DFT results

## AlInGa2Sb4 (space group P3m1), 2/2 superlattice
GGA-PBEsol results
volume per atom: 30.2 A^3/atom

## PdTeSe (space group P3m1)
SevenNet-l3i5 (machine-learned potential) results
volume per atom: 22.9 A^3/atom

## LiLaCdSbAs (space group Pmmm), 1 + 1 superlattice
GGA-PBEsol results
volume per atom: 23.2 A^3/atom

## Co3Ge2 (space group P-6m2)
GGA-PBEsol results
volume per atom: 12.5 A^3/atom

## ZrTaSi2 (space group Pmn21)
GGA-PBE results
volume per atom: 16.5 A^3/atom

## Ga4Sb3As (space group Cm)
MACE-MPA-0+D3(BJ) (machine-learned potential) results
volume per atom: 27.2 A^3/atom

## fluorite-type BaCl2
DFT-LDA results
volume per atom: 30.4 A^3/atom
observed: volume 32.95 Å³/atom (diffraction)

## ScInGa2O6 (space group P-3m1), 1/1 superlattice
MACE-MPA-0 (machine-learned potential) results
volume per atom: 11.7 A^3/atom

## In2GaAlSb2As2 (space group Pmm2), 2 + 2 superlattice
GGA-PBEsol results
volume per atom: 28.4 A^3/atom

## cubic perovskite CsSnBr3
PET-OMAD-S (machine-learned potential) results
volume per atom: 38.1 A^3/atom

## SiC3 (space group P-4m2)
GGA-PBEsol results
volume per atom: 8.1 A^3/atom

## Mg2Pt2TlHgSi2 (space group P3m1), 3/3 superlattice
PET-OMAD-S (machine-learned potential) results
volume per atom: 19.5 A^3/atom

## Re3Ir (space group I4/mmm)
GGA-PBEsol results
volume per atom: 14.4 A^3/atom

## IrCoSi2 (space group Pmc21)
GGA-PBE results
volume per atom: 12.9 A^3/atom

## MoGeSi (space group I4mm)
GGA-PBE results
volume per atom: 14.5 A^3/atom

## fcc Rh
MACE-MPA-0 (machine-learned potential) results
volume per atom: 14.1 A^3/atom
observed: volume 13.75 Å³/atom (diffraction)

## LiTaS3 (space group R3c)
PET-OMat-S (machine-learned potential) results
volume per atom: 19.5 A^3/atom

## ZrSnSe2S2 (space group Cmmm), 1/1 superlattice
GGA-PBEsol results
volume per atom: 24.6 A^3/atom

## CeLaTa2S2 (space group P4mm)
DFT-LDA results
volume per atom: 22.5 A^3/atom

## Pd2NiPtGe4 (space group Pm), 1 + 1 superlattice
MACE-MPA-0 (machine-learned potential) results
volume per atom: 15.9 A^3/atom

## SiSe2 (space group Ibam)
PBE+D3(BJ) results
volume per atom: 27.0 A^3/atom
observed: volume 28.25 Å³/atom (diffraction)

## SrGa2 (space group I41/amd)
GGA-PBE results
volume per atom: 25.8 A^3/atom

## Co2Ni2SiGe3 (space group Pm), 1/1 superlattice
MACE-MPA-0 (machine-learned potential) results
volume per atom: 13.0 A^3/atom

## Sn2GeSiO8 (space group I-4)
GGA-PBEsol results
volume per atom: 10.1 A^3/atom